LaCo9Ge4 (I4/mcm): calculated and measured properties

### Lattice constant c
| source | value | notes |
|---|---|---|
| measured | 11.874 Å | polycrystal, 295 K, powder XRD |
| PBE | 11.85 Å | calculated |

### Lattice constant a
| source | value | notes |
|---|---|---|
| measured | 7.983 Å | polycrystal, 295 K, powder XRD |
| PBE | 7.912 Å | calculated |